When the (110) face of CNb (F-43m, no. 216) (6.8 Å thick) is calculated with r²SCAN, the work function φ is 3.93 eV. As measured, CNb (Fm-3m) has a work function of 3.8 eV.
When the (100) face of Al₅Mn₂ (P4/mbm, no. 127) (4.4 Å thick) is calculated with GGA-PBE, the D(E) averaged from about 0.2 eV below to about 0.2 eV above EF is 0.722 states/eV per atom, the spin polarization ratio near the Fermi energy is -14.57 % and the maximum local spin moment is 2.654 μ_B.
When ordered Cd₀.₂₅Hg₀.₇₅Se (P-43m, no. 215) is calculated with PET-OMat-S (machine-learned potential), the bulk modulus K is 41 GPa.
We ran r²SCAN on Hg₂MgTe₃ (I-4m2, no. 119) and found that its average volume per atom is 34.9 Å³ per atom.
We ran GGA-PBEsol on the (0001) face of beta-N₄Si₃ (5.9 Å thick) and found that its VBM depth below vacuum is 6.21 eV.
When the (10-10) face of Al₃O₆Sc (P-3m1, no. 164) (10.9 Å thick) is calculated with GGA-PBEsol, the VBM depth below vacuum is 6.30 eV.
We ran PBE+D3(BJ) on the (010) surface of AgCuS2 (P21/c) (9.5 Å film) (remark: doubtful: it includes the strain energy of another functional's geometry) and found that its specific surface energy is 1.05 J m⁻².
We ran GGA-PBE on FeCo2Pd (P4mm) and found that its calculated energy gap is 0.00 eV.
When a neutral vacancy on the Mo sublattice in molybdenite (MoS₂) (P6₃/mmc, no. 194) (biaxial ε∥ = +1% on (0001), 24 atoms/cell) is calculated with HSE06 (remark: doubtful: the moment doesn't fit the electron count, so bands are partly filled on this k-mesh), the calculated HOMO-LUMO energy gap ΔEHL is 0.000 eV, the net spin magnetization integrated over the cell is 1.5 μ_B and the maximum local spin moment is 0.148 μ_B.
We ran GGA-PBE on the (100) surface of HfO2 (P42/nmc) (8.9 Å film) (remark: doubtful: it includes the strain energy of another functional's geometry) and found that its specific surface energy is 1.39 J m⁻².
We ran PBE+D3(BJ) on the (100) face of Cd₂Se₃Zn (I-4m2, no. 119) (6.4 Å thick) and found that its EA is 3.95 eV.
When Sb replacing S (site 1 of 6) in Cd₅HgS₆ (P3m1, no. 156) (1 in every 18 substituted) is calculated with r²SCAN, the substitution energy E_sub is 2.90 eV.
We ran PET-OMAD-S+D3(BJ) (machine-learned potential) on GeSSe₃Sn (Cm, no. 8) and found that its polycrystalline shear modulus in the Voigt-Reuss-Hill approximation is 20.90 GPa, its Hill-averaged Young's modulus is 54.57 GPa and its ν_VRH is 0.306.
We ran SevenNet-l3i5+D3(BJ) (machine-learned potential) on BiTeCl (P63mc) and found that its E_f is -0.64 eV/atom. As measured, BiTeCl (P63mc) has a formation enthalpy of -165.2 kJ/mol (298 K, from decomposition vapour pressure data).
We ran rev-vdW-DF2 on GeTiO3 (R-3) and found that its average volume per atom is 14.1 Å³ per atom.
We ran EAM (force field) on B2 CoFe and found that its average volume per atom is 11.4 Å³ per atom. Experiment gives it a volume of 11.66 Å³/atom (diffraction).